According to HSE06, Mg4Te3Se in P-4m2 has a calculated smallest direct band-gap energy Eg,dir of 3.06 eV.
At the HSE06 level, In2BrCl in Fm-3m, cubic shows a calculated smallest direct band-gap energy Eg,dir of 1.46 eV.
At the HSE06 level, GeS (germanium monosulfide) in P-3m1, trigonal shows a calculated smallest direct band-gap energy Eg,dir of 2.89 eV. Experimentally, GeS (Pnma) has a smallest direct gap of 1.6 eV (single crystal, room-temperature absorption).
According to r2SCAN, NpO3 (neptunium trioxide) in I4/mcm, tetragonal has a calculated smallest direct band-gap energy Eg,dir of 1.74 eV.